Simulation summary

Calculations on a (11-20) film of SrLa (ca. 8 Å thick, outermost strontium exchanged for barium) with GGA-PBE yield an E_vac − EF of 2.42 eV. Calculations on Hf2Zr2S4TeSe3 (P1) with GGA-PBEsol yield a hole eff. mass (directional harmonic avg.) of 1.721 m_e. Calculations on the (100) surface of In₂Al₅ (C2/m, No. 12) (film thickness 4.5 Å) with PET-OMat-S (machine-learned potential) yield an E_surf of 0.78 J/m2. With CHGNet 0.3.0 (machine-learned potential), we obtain for zinc blende aluminum phosphide a Voigt–Reuss–Hill shear modulus of 7.32 GPa, a Hill-averaged Young's modulus of 21.42 GPa, a C11 of 101.6 GPa, a C12 of 89.71 GPa, a C44 of 8.42 GPa and a Poisson's ratio (Voigt–Reuss–Hill average) of 0.462. With GGA-PBEsol, we obtain for the (110) surface of HZO (I4₁/a, No. 88) (film thickness 7.1 Å) a nearest-neighbor distance averaged over all atoms of 2.008 Å, a film thickness (nucleus to nucleus) of 5.662 Å and a closest atom–atom distance of 1.990 Å. Calculations on the (010) surface of Li₂GaAlO₄ (C2/m, No. 12) (film thickness 5.8 Å) with GGA-PBE yield an E_surf of 1.53 J/m2. With PET-MAD-S 1.6+D3(BJ) (machine-learned potential), we obtain for a sheet of CdHgPCl (R3m, No. 160) (2 ML) a cleavage energy of 0.29 J/m2. Calculations on In₂PBi (R3m, No. 160) with GGA-PBEsol yield a ΔEf of 0.00 eV per atom. Calculations on gallium replacing tin (Ga_Sn) (next to 2 Si and 2 Sn) in SiSn (I4̄m2, No. 119) (16.7% Ga doping) with GGA-PBEsol yield a N(E) within ~0.4 eV of EF of 0.188 states/eV per atom. Calculations on iron palladium (P6₃/mmc, No. 194) with GGA-PBEsol yield a N(E) within ~0.2 eV of EF of 0.796 states/eV per atom, a mean magnitude of the group velocity on the Fermi surface of 3.616 10⁵ m/s, a spin polarization near the Fermi level of -63.15 % and a maximum atom-resolved spin moment of 2.823 Bohr magnetons. Experiment gives FePd (CuAuI type, P4/mmm) an ordered moment of 2.85 μB (for Fe). Calculations on the (112̄0) surface of GeSiCSn (R3m, No. 160) (film thickness 7.5 Å) with BLYP yield a conduction band minimum below the vacuum level of 3.93 eV. With r²SCAN, we obtain for a neutral phosphorus vacancy (V_P) in In₂PAs (P4̄m2, No. 115) (32-atom supercell, referenced to the pure elements) an energy of formation of 3.04 eV. Calculations on aluminum replacing tin (Al_Sn) in Au₂AgSn (P6̄m2, No. 187) (site fraction 1/8) with GGA-PBE yield a N(E) within ~0.4 eV of EF of 0.414 states/eV per atom. With PBE0@PBE, we obtain for the (11-20) surface of CdZnTe2 (R3m) (8.9 Å film) a valence band maximum below the vacuum level of 6.08 eV. Calculations on a sheet of TaNbSeSTe₂ with HSE06 (remark: doubtful: the step to a band edge, which was taken from another method's bands, may not hold here) yield an E_vac − EF of 5.27 eV. With PBE+D3(BJ), we obtain for a neutral magnesium vacancy (V_Mg) (11-fold site) in Li₂Mg₂BiAs (Pmm2, No. 25) (36-atom supercell) a N(E) within ~0.4 eV of EF of 0.183 states/eV per atom. Calculations on the (11-20) surface of NaSbTe2 (P3m1) (7.8 Å film) with r²SCAN (remark: doubtful: it includes the strain energy of another functional's geometry) yield an E_surf of 0.05 J/m2. Calculations on the (110) surface of niobium carbide (F4̄3m, No. 216) (film thickness 10.2 Å) with GGA-PBEsol yield a calculated VBM–CBM gap of 0.00 eV. In experiments on bulk NbC (Fm-3m), the band gap is 0 eV (a metal, no gap). With rSCAN, we obtain for a neutral oxygen vacancy (V_O) in lithium cuprate (Immm, No. 71) (25-atom supercell) (remark: doubtful) a N(E) within ~0.4 eV of EF of 0.292 states/eV per atom. With PBE+D3, we obtain for a sheet of monoclinic InSe (C2/m) (1 layer) (remark: doubtful: it includes the strain energy of another functional's geometry) a ΔEf of -0.39 eV per atom. Calculations on F substituting for O in Cu2O (Pn-3m) (1 in 8) with r2SCAN+D3(BJ) (remark: doubtful) yield a calculated width of the largest electronic gap close to EF of 0.334 eV. Measurements on undoped Cu2O (cuprite, Pn-3m) find a band gap of 2.06 eV. With MACE-MPA-0 (machine-learned potential), we obtain for Li₂ClBr (P4/mmm, No. 123) a ΔEf of -1.77 eV per atom. With GGA-PBE, we obtain for nitrogen replacing oxygen (N_O) (next to 1 Ge and 2 Hf) in hafnium germanate (Cmmm, No. 65) (12.5% N doping) a total magnetization of the cell of 1 Bohr magnetons and a maximum atom-resolved spin moment of 0.508 Bohr magnetons. With HSE06, we obtain for neutral aluminum on the indium site (Al_In) in InGaAlAs₃ (P3m1, No. 156) (24-atom supercell) a calculated width of the largest electronic gap close to EF of 0.940 eV and a calculated energy of the lowest unoccupied state relative to the highest occupied state of 0.940 eV. Calculations on Co₂SbAsS₂ (P2₁, No. 4) with GGA-PBEsol yield a ρ_calc of 7.031 g/cm³, a nearest-neighbor distance averaged over all atoms of 2.299 Å, a lattice parameter a of 5.631 Å, a lattice parameter b of 5.635 Å, a lattice parameter c of 5.639 Å and a cell angle beta (conventional cell) of 91.00 degrees. Calculations on indium replacing zinc (In_Zn) in MgZnSe₂ (P3m1, No. 156) (site fraction 1/9) with r²SCAN (remark: doubtful: the moment doesn't fit the electron count, so bands are partly filled on this k-mesh) yield a total magnetization of the cell of 0.500 Bohr magnetons and a maximum atom-resolved spin moment of 0.107 Bohr magnetons. Calculations on the (112̄0) surface of wurtzite cadmium telluride (film thickness 9.3 Å) with HSE06@PBE yield a conduction band minimum below the vacuum level of 3.66 eV. Measurements on CdTe (zinc blende, F-43m) find an electron affinity of 4.28 eV (300 K). Calculations on the (101̄0) surface of hexagonal zinc sulfide (film thickness 6.6 Å) with LDA yield a valence band maximum below the vacuum level of 6.27 eV. Measurements on ZnS (phase not stated) find an ionisation energy of 7.5 eV. Calculations on Cl substituting for S (site 2 of 3) in a sheet of W2MoS3Se3 (1 in 9) with GGA-PBEsol (remark: doubtful) yield a valence band maximum below the vacuum level of 3.92 eV. With RPBE, we obtain for Co₂Ta₃Nb₃S₁₂ (P321, No. 150) (remark: doubtful: it includes the strain energy of another functional's geometry) a ΔE_mix vs. P6322 CoTa₃S₆ and P6322 CoNb₃S₆ of -0.495 meV/atom. With GGA-PBE, we obtain for B substituting for C (next to 4 Ti and 2 W) in WTi5C6 (P-1) (1 in 18) (remark: doubtful: it includes the strain energy of another functional's geometry) a substitution energy E_sub of 0.44 eV. With GGA-PBE, we obtain for the (100) surface of TiTaSi₂ (Immm, No. 71) (film thickness 7.1 Å) an E_vac − EF of 4.04 eV.